orthorhombic InCdNO (space group Pmc2$_1$) by r2SCAN meta-GGA -> average volume per atom 16.0 Å³ per atom
monoclinic TlLi$_5$O$_4$ (space group P2/m) by DFT (PBEsol) (remark: without LO-TO splitting) -> ω$_{max}$(Γ) 583 cm^-1
trigonal Mo$_3$NbS$_4$Se$_2$Te$_2$ (space group P3m1) by rVV10 -> DOS near E$_F$ (about ±0.4 eV) 0.391 states/eV per atom, G$_{Hill}$ 26.57 GPa, Young's modulus (Voigt–Reuss–Hill average) 67.79 GPa, c$_{11}$ 145.2 GPa, c$_{12}$ 56.00 GPa, c$_{13}$ 13.75 GPa
6H-ZnS, at p = 4.5 GPa by AM05 -> average volume per atom 18.4 Å³ per atom [measured: ZnS (4-layer polytype, P63mc) at ambient pressure: volume = 19.81 Å³/atom (diffraction)]
rhombohedral W$_3$Mn$_3$Si$_2$ (space group R32) by DFT (PBEsol) -> DOS near E$_F$ (about ±0.4 eV) 0.846 states/eV per atom, G$_{Hill}$ 126.8 GPa, Young's modulus (Voigt–Reuss–Hill average) 331.4 GPa, highest Γ-point phonon frequency of the simulation cell 357.1 cm^-1, mixing enthalpy with respect to Pm$\bar{3}$n Mn$_3$Si and Pm$\bar{3}$n W$_3$Si 6.586 meV atom⁻¹, Poisson's ratio (Hill) 0.307
In4GaP3As2 (space group R3m) by N12-SX -> calculated E$_g$ 0.84 eV
B11 AgTi by HSE06 hybrid DFT -> DOS near E$_F$ (about ±0.2 eV) 0.303 states/eV per atom
orthorhombic ScBa$_2$AsS$_3$O$_3$ (space group Fmm2) by DFT (PBEsol) -> E$_{form}$ -1.82 eV per atom
tetragonal ZnAgLiSiSe$_4$ (space group I$\bar{4}$) by r2SCAN-L -> E$_{form}$ -0.65 eV per atom
monoclinic ordered In$_{0.25}$Al$_{0.75}$N (space group Pm), ε$_{biax}$ = +2% in the (010) plane by PBEsol on HSE06 bands+SOC -> orientation-averaged electron mobility at 300 K 739.6 cm²/Vs, average electron mobility in the strained plane at 300 K 738.4 cm²/Vs, 300 K electron mobility, perpendicular to the plane of strain 742.1 cm²/Vs, orientation-averaged mobility of holes at 300 K 46.21 cm²/Vs, in-plane averaged hole mobility μ$_h$ (strained plane, T = 300 K) 13.22 cm²/Vs, out-of-plane hole mobility at 300 K (normal to the strain plane) 112.2 cm²/Vs
rhombohedral ordered YSe$_{0.5}$S$_{0.5}$ (space group R3m) by DFT (PBEsol) (remark: without LO-TO splitting) -> ω$_{max}$(Γ) 324 cm^-1
orthorhombic TiSrSi$_2$O$_7$ (space group Cmcm) by HSE06 hybrid DFT -> calculated E$_g$ 5.82 eV
tetragonal ordered Ti$_3$ZnAl$_{0.5}$In$_{1.5}$ (space group I4mm) by optB88-vdW -> average volume per atom 17.3 Å³ per atom
triclinic ordered CuHgInTe$_{0.5}$S$_{2.5}$ (space group P1) by DFT (PBEsol) -> average volume per atom 23.6 Å³ per atom
trigonal Pd$_2$YBaP$_2$ (space group P$\bar{3}$m1) by r2SCAN meta-GGA -> ρ × λ parallel to the c axis 1178 10⁻¹⁶ Ω m²
rhombohedral ordered In$_{0.5}$Al$_{0.5}$P$_{0.25}$Sb$_{0.75}$ (space group R3m) by HSE06 hybrid DFT -> min. optical phonon freq. at Γ (imag. as negative) 31.74 cm^-1
CdHg3Te4 (space group R3m), at 1.5 GPa by HSE06 hybrid DFT -> calculated minimum direct energy gap 0.302 eV
tetragonal AgCd$_2$BaSi (space group I4mm) by DFT (PBEsol) (remark: without LO-TO splitting) -> ω$_{max}$(Γ) 271 cm^-1
orthorhombic In$_3$BAs$_3$Sb (space group Pmm2) by r2SCAN+D4 (remark: doubtful: it includes the strain energy of another functional's geometry) -> E$_{form}$ -0.04 eV per atom
rhombohedral SnCdNa$_2$Cl$_6$ (space group R3) by PET-MAD-S 1.6 (machine-learned potential) -> G$_{Hill}$ 9.81 GPa, Young's modulus (Voigt–Reuss–Hill average) 26.39 GPa, c$_{11}$ 40.00 GPa, c$_{12}$ 21.74 GPa, c$_{13}$ 23.21 GPa, c$_{33}$ 39.20 GPa
wurtzite-derived Mg$_2$PN$_3$, +2% equibiaxial strain in (100), other strain components zero by r2SCAN meta-GGA -> ε$_s$ 9.7
monoclinic SnSi$_6$C (space group Pm), -2.25% equibiaxial strain in (100), other strain components zero by WC -> calculated E$_g$ 0.00 eV
orthorhombic BeHgCd$_2$S$_4$ (space group Pmm2) by r2SCAN0+SOC -> calculated minimum direct energy gap 2.852 eV
monoclinic ordered CuBS$_{0.5}$Se$_{1.5}$ (space group C2) by r2SCAN+D3(BJ) (remark: doubtful: it includes the strain energy of another functional's geometry) -> E$_{form}$ -0.26 eV per atom
AgBSSe (space group I212121) by r2SCAN+D4 -> E$_{form}$ -0.27 eV per atom
orthorhombic ordered TlI$_{0.5}$Cl$_{0.5}$ (space group Amm2), ε$_{biax}$ = -1% in the (001) plane by DFT-LDA -> min. optical phonon freq. at Γ (imag. as negative) 23.93 cm^-1
tetragonal CdSnSeTe (space group P4mm) by DFT-LDA (remark: doubtful: it includes the strain energy of another functional's geometry) -> E$_{form}$ -0.33 eV per atom
In4P2AsSb (space group P-4m2) by PET-OMat-S (machine-learned potential) -> E$_{form}$ -0.17 eV per atom
tetragonal ordered InP$_{0.25}$As$_{0.75}$ (space group P$\bar{4}$m2) by r2SCAN meta-GGA -> compression modulus 60 GPa
monoclinic F (space group C2/m), at p = 1.5 GPa by rVV10 (remark: without LO-TO splitting) -> ω$_{max}$(Γ) 897 cm^-1
orthorhombic AlCoRu (space group Cmcm), ε$_{biax}$ = -1.6% in the (001) plane by r2SCAN+rVV10 -> total magnetic moment per atom 0.87 μB per atom
Pd3Mg (space group I4/mmm) by r2SCAN-L -> DOS near E$_F$ (about ±0.2 eV) 0.662 states/eV per atom, mean carrier speed at the Fermi energy 2.840 10⁵ m/s